Benchmark for KGaO2 (Pbca)

### Density
| source | value | notes |
|---|---|---|
| hybrid DFT (HSE06) | 3.83 g/cm³ | calculated |
| DFT (r2SCAN) | 3.89 g/cm³ | calculated |
| measured | 3.78 g/cm³ | - |

### Volume
| source | value | notes |
|---|---|---|
| DFT (r2SCAN) | 15.03 Å³/atom | calculated |
| hybrid DFT (HSE06) | 15.25 Å³/atom | calculated |
| measured | 15.07 Å³/atom | diffraction |